Simulation summary

GGA-PBEsol gives Sc4PtNi2Al (space group R-3m) a calculated VBM–CBM gap of 0.0 eV.
HSE gives WZr2Se3Te3 (space group Cm) (at 4 GPa) a calculated VBM–CBM gap of 0.0 eV.
HSE predicts that Mn3SnN (space group Cmcm) (remark: doubtful: it relaxed to a cell whose proportions differ from the given one's by over 8%) has a calculated VBM–CBM gap of 0.0 eV.
HSE06+D3(BJ) predicts that C30H12O4 (space group P-1) has a calculated VBM–CBM gap of 1.9 eV. In experiments on C30H12O4 (P-1), the optical gap is 2.2 eV (film, UV-vis absorption onset).
r²SCAN gives NbSn2PtTe7Se (space group Pm) (-2.25% uniaxial strain along [001]) a calculated VBM–CBM gap of 0.0 eV.
PBE0 predicts that MgAgCl3 (space group P21/m) has a calculated VBM–CBM gap of 5.1 eV.
HSE predicts that SnBi2ZrO6 (space group R3) (+3% shear strain between [0001] and [1-100]) has a calculated VBM–CBM gap of 2.6 eV.
r²SCAN gives LiTlTiF6 (space group P312) a calculated VBM–CBM gap of 3.7 eV.
DD-RSH-CAM gives C4H15B11Br6Sn (space group P-1) a calculated VBM–CBM gap of 6.6 eV.
HSE predicts that Ta2Pt9Ni (space group P4/mmm) has a calculated VBM–CBM gap of 0.0 eV.
HISS gives CoCu3Ni3 (space group Imm2) a calculated VBM–CBM gap of 0.0 eV.
HSE predicts that PbZnS2 (space group P4/mmm) (on the lattice of PbZnSe2) has a calculated VBM–CBM gap of 0.0 eV.
RS-DDH gives CaBi2ZrO6 (space group R3) (at 8 GPa) a calculated VBM–CBM gap of 4.4 eV.
HSE predicts that K4NiPdS4 (space group C2/m) (-3.6% biaxial strain in the (001) plane, other dimensions held) has a calculated VBM–CBM gap of 2.3 eV.
GGA-PBEsol gives Mg2SSe (space group P3m1) a calculated VBM–CBM gap of 2.7 eV.
r2SCAN-L gives BaYCuNiO5 (space group P4mm) a calculated VBM–CBM gap of 0.0 eV.
HSE12s gives SrNiCuZn (space group R3m) a calculated VBM–CBM gap of 0.0 eV.
MN15 predicts that LaAlS3 (space group R-3c) (+3% uniaxial strain along [1-100]) (remark: doubtful: the cells may differ in a second way, such as a distortion that only some of them made, so their differences needn't come from the stated change) has a calculated VBM–CBM gap of 4.1 eV.
HSE06+D3(BJ) predicts that C2N2O6S2 (space group C2/c) (at 1.5 GPa) has a calculated VBM–CBM gap of 5.3 eV.
GW (G0W0@r2SCAN) gives Zn6SSeTe4 (space group Cm) a calculated VBM–CBM gap of 2.3 eV.
SCAN predicts that ZrMg2Ga (space group I4/mmm) has a calculated VBM–CBM gap of 0.0 eV.
SOGGA predicts that Mn3Ge (space group P63/mmc) (at 12 GPa) has a calculated VBM–CBM gap of 0.0 eV. As measured, Mn3Ge (phase not stated) at ambient pressure has a band gap of 0 eV (a metal, no gap).
HSE gives LaMnPtGe2 (space group I-4m2) (-2% biaxial strain in the (001) plane) a calculated VBM–CBM gap of 0.0 eV.
r²SCAN predicts that Cs4Au2AsP (space group Amm2) (-0.8% uniaxial strain along [100]) has a calculated VBM–CBM gap of 1.0 eV.